formula & space group & system & experiment & method & remark & result \\
\hline
molybdenum niobium aluminum carbide (MoNb₂AlC₃) & R3m & - & - & DFT (PBEsol) & - & cell volume per atom 11.5 Å³/atom \\
tantalum nickel germanide (TaNiGe) & P4/nmm & - & - & SevenNet-0 (machine-learned potential) & - & lowest zone-center optical phonon frequency (negative if imaginary) 59.73 cm^-1 \\
C15 LaNi₂ & - & - & - & LDA (VWN) & - & density of states within about 0.2 eV of the Fermi energy 0.593 states/eV per atom \\
CaTl2Se2O8 & R-3m & - & - & SevenNet-0 (machine-learned potential) & doubtful: the cell is unstable against strain in DFT & compression modulus 14 GPa \\
strontium nickel tantalum oxide (Sr₂NiTaO₆) & Fm3̄m & in the ferromagnetic phase & - & DFT (PBEsol) & - & cell volume per atom 11.9 Å³/atom \\
palladium telluride (PdTe₅) & C2/m & +2% isotropic strain within the (001) plane & - & r2SCAN meta-GGA & - & first-shell Te bond distance (max.) 3.711 Å; strain along the (001) plane normal -1.640 % \\
TiMnAu4Zn2 & P4/mmm & - & - & PET-OMat-S (machine-learned potential) & - & lowest zone-center optical phonon frequency (negative if imaginary) -25.68 cm^-1 \\
NaClF & I4/mmm & - & - & DFT (PBEsol) & - & ΔE_f -1.79 eV/atom \\
cadmium mercury zinc telluride (Cd₃Hg₂ZnTe₆) & P3m1 & +2.4% biaxial (0001) strain at constant perpendicular cell length & - & r2SCAN meta-GGA & - & average of the two in-plane principal stresses (tension taken as positive) 2.024 GPa \\
BaVO2H & P4/mmm & - & - & DFT-LDA & - & theoretical energy gap 0.00 eV \\
Ba2Cu2AsSbF2 & P4mm & - & - & r2SCAN meta-GGA & - & cell volume per atom 21.9 Å³/atom \\
intermetallic MgY₂Zn₂Cd₂ & P1̄ & ordering with P1̄ symmetry, 29% of pairs unlike & - & r2SCAN meta-GGA & - & density 5.990 g/cm³; average nearest-neighbor distance 2.779 Å; lattice constant a 5.745 Å; b 7.425 Å; length of lattice vector c 8.157 Å \\
CsNa₂AsSe₄ & I4̄2m & - & - & HSE06 hybrid DFT & - & electron effective mass 0.76 mₑ \\
Cu₃AsTe₄ & Pm & - & - & r2SCAN meta-GGA & - & mean distance between the tellurium site and the 4 closest atoms 2.596 Å \\
Cd7Se3Te4 & R3m & +3.6% shear strain between [1-100] and [0001] & - & DFT (PBEsol) & - & total energy per atom referenced to zero strain 1.620 meV atom⁻¹; σ_shear 0.458 GPa \\
intermetallic VAg₃ & Pm3̄m & - & - & r2SCAN meta-GGA & - & compression modulus 99 GPa \\
double perovskite Ca₃WO₆ & - & -1.2% axial strain in the [100] direction & unstrained Ca3WO6 (P21/c): volume = 12.91 Å³/atom (diffraction) & CHGNet 0.3.0 (machine-learned potential) & - & cell volume per atom 13.3 Å³/atom \\
tin bismuth hafnium oxide (SnBi₂HfO₆) & R3 & - & - & DFT (PBEsol) & - & Debye temperature (elastic) 191.7 K \\
barium magnesium copper arsenide (Ba₃Mg₂Cu₂As₄) & P3̄m1 & +1% axial strain in the [112̄0] direction & - & DFT (PBEsol) & - & cell volume per atom 25.3 Å³/atom \\
intermetallic NbIrCuAl & P4/nmm & - & - & PBEsol+DMFT & - & largest paramagnetic-state d-shell local moment at long times 0.119 Bohr magnetons; largest instantaneous d-electron local moment 1.732 Bohr magnetons; QP mass enhancement 1.061 \\
C₁₂H₁₂Cl₄N₂Ni & P1̄ & - & - & HISS & - & theoretical smallest valence-to-conduction band gap at the same k-point 3.007 eV \\
CuFeBr2I2 & P1 & +1% biaxial strain in the (001) plane & - & r²SCAN+rVV10 & - & theoretical energy gap 0.85 eV \\
Cl & Pbca & at 8 GPa & - & optB86b-vdW & - & theoretical energy gap 1.85 eV \\
intermetallic Mg₃Zr₄Al & P4/mmm & - & - & DFT (PBEsol) & - & lowest zone-center optical phonon frequency (negative if imaginary) 80.11 cm^-1 \\